Q: What does MS2 give for monoclinic ordered TaZr₀.₅Ti₀.₅Si₂ (space group #6) (on the lattice of Hf2ZrTiSi4)?
A: The theoretical band gap is 0.00 eV.

Task: estimate the HSE result for hexagonal FeCo₃Ni₃ (space group #176) (-3.6% biaxial strain in the (0001) plane, other dimensions held).
Answer: theoretical band gap 0.00 eV

Q: What does GGA-PBEsol give for Zr2N2Te (space group P-3m1) (+1.5% uniaxial strain along [11-20], other dimensions held)?
A: The theoretical band gap is 0.00 eV.

Q: What does BLYP give for Co8P8Te5Se3 (space group P1)?
A: The theoretical band gap is 0.42 eV.

Task: estimate the HSE result for tetragonal SbPSe (space group #129) (remark: doubtful: it relaxed to a cell whose proportions differ from the given one's by over 8%).
Answer: theoretical band gap 0.00 eV

Task: estimate the HSE result for orthorhombic SrCuNi₂F₈ (space group #65).
Answer: theoretical band gap 4.31 eV

Q: What does HISS give for monoclinic Fe₂Ni₃Pd₄ (space group #12)?
A: The theoretical band gap is 0.00 eV.

Q: What does r2SCAN+rVV10 give for monoclinic ordered PtZrMo₀.₅W₀.₅S₆ (space group #5)?
A: The theoretical band gap is 0.00 eV.

Q: What does GGA-PBEsol give for orthorhombic Ti₂VSi₃ (space group #38)?
A: The theoretical band gap is 0.00 eV.

Q: What does BEEF-vdW give for triclinic ReWCr₁₀ (space group #2) (+2% biaxial strain in the (001) plane)?
A: The theoretical band gap is 0.00 eV.

Task: estimate the r2SCAN+D3(BJ)-ATM result for rhombohedral Y₃VO₆ (space group #146) (remark: doubtful: the run may have ended in a false, metastable or unconverged electronic or spin state).
Answer: theoretical band gap 0.00 eV

Q: What does r²SCAN give for rhombohedral Lu₂CoCuO₆ (space group #148) (on the lattice of La2CoCuO6) (remark: doubtful)?
A: The theoretical band gap is 0.40 eV.

Q: What does TPSS give for monoclinic ordered In₀.₆₂₅Ga₀.₁₂₅Al₀.₂₅Sb (space group #8)?
A: The theoretical band gap is 0.00 eV.

Q: What does B3LYP give for orthorhombic BAl₄AsSb₄ (space group #44)?
A: The theoretical band gap is 0.97 eV.

Task: estimate the HSE result for orthorhombic ordered GeS₀.₅Te₀.₅ (space group #26).
Answer: theoretical band gap 0.76 eV

Task: estimate the MGGAC result for monoclinic HfTi₂PdNi₃P₄ (space group #6) (+1% biaxial strain in the (001) plane).
Answer: theoretical band gap 0.00 eV

Q: What does LAK give for orthorhombic tungsten dioxide (WO₂) (space group #60)?
A: The theoretical band gap is 0.00 eV.

Experimentally, unstrained GeS2 (amorphous) has an optical gap of 3.15 eV.
Q: What does WC give for GeS2 (space group I-42d) (+3% uniaxial strain along [001])?
A: The theoretical band gap is 2.61 eV.

Q: What does HSE give for orthorhombic Ta₃W₃Mo₂ (space group #71) (+1.2% uniaxial strain along [001])?
A: The theoretical band gap is 0.00 eV.

Q: What does HSE06+D3(BJ) give for rhombohedral uranyl fluoride (UO₂F₂) (space group #166)?
A: The theoretical band gap is 4.99 eV.

Task: estimate the GGA-PBEsol result for CuCd2ScTe4 (space group I-42m) (on the lattice of CuCd2GaTe4).
Answer: theoretical band gap 1.10 eV

Task: estimate the BLYP result for cubic NbPtCu₄ (space group #216) (+1.2% biaxial strain in the (001) plane).
Answer: theoretical band gap 0.00 eV

Q: What does HISS give for alpha-oxygen (space group #12) (+2% uniaxial strain along [010])?
A: The theoretical band gap is 5.58 eV.

Task: estimate the GGA-PBEsol result for Pd4AuIn (space group C2/m) (-1.6% biaxial strain in the (001) plane).
Answer: theoretical band gap 0.00 eV

Q: What does HSEsol give for trigonal Ta₂Ru₇Co (space group #156)?
A: The theoretical band gap is 0.00 eV.

Task: estimate the HSE result for rhombohedral AgCu₅ (space group #155).
Answer: theoretical band gap 0.00 eV

Task: estimate the r²SCAN result for tetragonal Y₆Ir₄AgAu (space group #139) (on the lattice of Y6Cu4AgAu).
Answer: theoretical band gap 0.00 eV

In experiments on unstrained NiSi (Pnma), the band gap is 0 eV (a metal, no gap).
Task: estimate the HSEsol result for MnP-type nickel monosilicide (space group #62) (+5.4% shear strain between [001] and [100]).
Answer: theoretical band gap 0.00 eV

Task: estimate the r2SCAN+rVV10 result for hexagonal Nb₃Co₂Al₃ (space group #189).
Answer: theoretical band gap 0.00 eV

When AuGa (Pnma) is measured, the band gap is 0 eV (B31, a metal, no gap).
Task: estimate the HISS result for orthorhombic AuGa (space group #62) (remark: doubtful: it relaxed to a cell whose proportions differ from the given one's by over 8%).
Answer: theoretical band gap 0.00 eV

Task: estimate the GGA-PBEsol result for orthorhombic Rb₂Ag₂ZrSe₄ (space group #21) (at 1 GPa).
Answer: theoretical band gap 1.57 eV

Task: estimate the r²SCAN result for cubic LiTmNiSn (space group #216).
Answer: theoretical band gap 0.00 eV